DFT results

Within r2SCAN, CsFeS2 in Immm (uniaxial [010] strain of +1.5%) (remark: doubtful) is found to have a hole mass (harmonic mean over directions) of 1.457 m_e.
Rh2Co4Ni in Imm2 was studied in PBE, where its lattice constant a equals 2.594 Å, its lattice constant b equals 3.590 Å, its lattice constant c equals 18.01 Å, its density equals 9.908 g/cm³, its mean distance to the nearest neighbour equals 2.467 Å and its shortest distance from Ni to its first shell of neighbours equals 2.446 Å.
Within PBEsol, Sr2BiTaO6 in R-3 is found to have a volume of 14.7 Å³ per atom.
MgMn2Se3 in Cmcm (+1.5% biaxial strain in the (001) plane) was studied in PBE, where its lattice constant a equals 3.878 Å, its lattice constant b equals 20.18 Å, its lattice constant c equals 6.228 Å, its density equals 5.058 g/cm³, its mean distance to the nearest neighbour equals 2.714 Å and its shortest distance from Se to its first shell of neighbours equals 2.701 Å.
Within PBE, SiGe in P-3m1 ((11-20) in-plane biaxial strain of +1.6%) is found to have a lowest optical phonon at the zone centre (negative if imaginary) of 80.86 cm⁻¹.
Within PBEsol, Cs4V2S5 in Cm ((010) in-plane biaxial strain of -1.6%) (remark: doubtful) is found to have a density of states within about 0.4 eV of the Fermi level of 0.363 states/eV per atom and a spin polarisation near the Fermi level of 91.45 %.
Within HSE06@PBE, GaIn3O6 in R3 is found to have a calculated smallest direct gap of 3.198 eV.
CdZnO2 in R3m (uniaxial [0001] strain of +2%) was studied in PET-OMat-S (machine-learned potential), where its volume equals 14.7 Å³ per atom.
Within PBE+D3(BJ), Hf2ZrSSe5 in P3m1 is found to have a shear modulus (Hill average) of 26.93 GPa, a Young's modulus (Hill average) of 65.01 GPa, an elastic constant C11 of 121.8 GPa, an elastic constant C12 of 23.94 GPa and an elastic constant C13 of 8.90 GPa.
PbSc2TiO6 in R32 (under an applied pressure of 3 GPa) was studied in LDA, where its calculated band gap equals 1.34 eV.
Mg2SSe in P-4m2 (uniaxial [110] strain of -0.5%) was studied in PBEsol, where its lowest optical phonon at the zone centre (negative if imaginary) equals 95.87 cm⁻¹, its mean electronic relative permittivity equals 4.436 and its long-wavelength refractive index (mean over directions) equals 2.106.
Within PBE, CsRbH2 in P4/mmm is found to have an energy of formation of -0.16 eV per atom.
Within PBEsol, Sn2GeSiO8 in I-4 is found to have a static permittivity of 18.8.
Within r2SCAN, Rb2NaMnF6 in I4/mmm is found to have a net moment of 0.40 μB per atom.
PbTaCSn in P3m1 was studied in PBEsol, where its density of states within about 0.2 eV of the Fermi level equals 0.651 states/eV per atom and its mean Fermi velocity equals 4.202 10⁵ m/s.
2H-stannic sulfide (uniaxial [1-100] strain of -3.6%) was studied in PET-OMAD-S+D3(BJ) (machine-learned potential), where its energy relative to the unstrained cell equals 9.512 meV/atom and its uniaxial stress, positive in tension equals -4.177 GPa.
Within PBE, GaAl2BP4 in Pm ((001) in-plane biaxial strain of +2%) is found to have an energy relative to the unstrained cell of 6.733 meV/atom and a mean in-plane stress, positive in tension of 2.912 GPa.
Within LDA, MnPb in P2_13 (remark: doubtful: it includes the strain energy of another functional's geometry) is found to have an energy of formation of 0.53 eV per atom.
Within LDA, Sr2SnTiO6 in Pmm2 is found to have an energy of formation of -3.05 eV per atom.
Ba4Co2P3Cl3 in C2/m was studied in SevenNet-l3i5 (machine-learned potential), where its shear modulus (Hill average) equals 13.80 GPa and its Young's modulus (Hill average) equals 36.17 GPa.
Within PBE+D3(BJ), rhombohedral antimony(III) iodide (under an applied pressure of 2 GPa) is found to have a lowest optical phonon at the zone centre (negative if imaginary) of 41.45 cm⁻¹, a mean electronic relative permittivity of 9.378 and a long-wavelength refractive index (mean over directions) of 3.062. When SbI3 (R-3) at ambient pressure is measured, the electronic permittivity is 4.4 (along c) and the refractive index is 2.78 (at 589 nm, 298 K).
LiNbO3-type magnesium metasilicate was studied in PBEsol (remark: without LO-TO splitting), where its top optical phonon equals 831 cm⁻¹. Experiment gives MgSiO3 (R-3) a highest zone-centre phonon of 802 cm⁻¹ (powder, 293 K, Raman spectroscopy).
W4SeS7 in R3m ((0001) in-plane biaxial strain of -0.5%) was studied in SevenNet-l3i5+D3(BJ) (machine-learned potential), where its energy relative to the unstrained cell equals 0.732 meV/atom and its mean in-plane stress, positive in tension equals -1.362 GPa.
Within SevenNet-l3i5 (machine-learned potential), Cs2Pb2ClBr5 in Fmm2 (remark: without LO-TO splitting) is found to have a top optical phonon of 166 cm⁻¹.